DFT results

Compound; Space group; lab value; Theory; Result
Li2Fe3SbO8; P63mc; -; r2SCAN+U; E_form -1.85 eV atom⁻¹
zircon-type YbVO4; -; volume = 12.87 Å³/atom (diffraction); r2SCAN meta-GGA; atomic volume 12.9 Å³ per atom
ZrBr; P-6m2, hexagonal; -; r2SCAN+rVV10; "ρ_calc 5.78 g/cc; formation energy ΔEcp relative to the most competing phases 61 meV per atom; energy of cohesion 4.85 eV atom⁻¹; DOS at the Fermi level 0.26 per eV per atom"
AsBr3Cl14; R3, rhombohedral; -; r2SCAN+D4; atomic volume 28.5 Å³ per atom
Ge2TeI2; R-3m, rhombohedral; -; r2SCAN+rVV10; net magnetization 0.00 μB per atom
KMn4As3; P4/mmm, tetragonal; -; HSE06 hybrid DFT; theoretical min. direct gap 1.22 eV
Na2SrTiO4; I-42m; -; r2SCAN meta-GGA; "ρ_calc 3.62 g/cc; formation energy ΔEcp relative to the most competing phases 57 meV per atom; energy of cohesion 5.21 eV atom⁻¹"
NaCu4Te4; P-6m2; -; r2SCAN meta-GGA; net magnetization 0.00 μB per atom
Na2AgSb; F-43m, cubic; -; r2SCAN meta-GGA; net magnetization 0.00 μB per atom
SrZr2SnS6; P21/m, monoclinic; -; HSE06 with spin-orbit coupling; "minimum direct gap minus fundamental gap from HSE06 with spin-orbit coupling 0.00 eV; spin–orbit lowering of the HSE06 gap Eg 0.00 eV"
Na2CdCl4; Pbam, orthorhombic; -; HSE06 hybrid DFT; theoretical min. direct gap 5.15 eV
clinopyroxene-type LiVO3; -; density = 3.0005 g/cm³ (monoclinic); r2SCAN meta-GGA; "ρ_calc 3.03 g/cc; formation energy ΔEcp relative to the most competing phases -4 meV per atom; energy of cohesion 5.48 eV atom⁻¹"
BaLaAuSn; F-43m; -; DFT (PBE); atomic volume 32.3 Å³ per atom
LiTiVO4; Imma; -; r2SCAN+U; net magnetization 0.00 μB per atom
Li3P7; P63, hexagonal; -; r2SCAN meta-GGA; atomic volume 23.5 Å³ per atom
tavorite LiNi(SO4)F; -; -; r2SCAN+U; E_form -1.94 eV atom⁻¹